Task: estimate the r²SCAN+rVV10 result for HgTe (F4̄3m).
Answer: bulk modulus 43 GPa
Measurements on it find a bulk modulus of 42.3 GPa.

Task: estimate the r²SCAN result for Nd₃CuSi₃ (Imm2).
Answer: volume 22.6 Å³/atom